DFT results

A nanosheet of SnGeSe2 (in-plane strain: +4.8%, biaxial) was studied in GGA-PBEsol (remark: doubtful), where its electron affinity equals 3.8 eV.
Within WC, InSc3N4 (Pm-3m) (remark: doubtful: it includes the strain energy of another functional's geometry) is found to have an energy of formation of -1.5 eV/atom.
Within GGA-PBEsol, Os4RbCsO12 (I-4m2) (biaxial ε_∥ = -1%, (001) plane) is found to have a lattice constant a of 7.086 Å, a lattice constant c of 10.19 Å, a density of 7.605 g/cm³, a mean distance to the nearest neighbour of 2.020 Å, a shortest distance from O to its first shell of neighbours of 1.866 Å and a strain normal to the (001) plane of 0.788 %.
Within rev-vdW-DF2, SnNiS3 (R3m) is found to have a density of states within about 0.2 eV of the Fermi level of 0.497 states/eV per atom.
Within rev-vdW-DF2, Mo4SeTe7 (P3m1) (+0.5% biaxial strain in the (0001) plane) is found to have a strain normal to the (0001) plane of -0.256 %.
Within DFT-LDA, NaBiTi2O6 (P4/mmm) is found to have a mean electron mass of 0.67 m_e.
Within RPBE, Ti4FeIr2Co (R-3m) (remark: doubtful: it includes the strain energy of another functional's geometry) is found to have an energy of formation of -0.6 eV/atom.
PbSi4Ge5 (R3m) was studied in PET-OMat-S (machine-learned potential), where its volume equals 24 Å³/atom.
Within GGA-PBE, Sr2MnReBi4 (I-4m2) (remark: doubtful) is found to have an energy of formation of -0.1 eV/atom.
Within r2SCAN meta-GGA, a nanosheet of MoWSe4 is found to have a computed band gap of 1.7 eV.
rutile TiO2 (P42/mnm) (biaxial ε_∥ = -2.4%, (100) plane) was studied in GFN1-xTB (tight binding), where its volume equals 9 Å³/atom. In the lab, unstrained TiO2 (P42/mnm) shows a volume of 10.41 Å³/atom (diffraction).
MoW2 (Cmme) (biaxial ε_∥ = +1.2%, (001) plane) was studied in r2SCAN meta-GGA, where its volume equals 16 Å³/atom.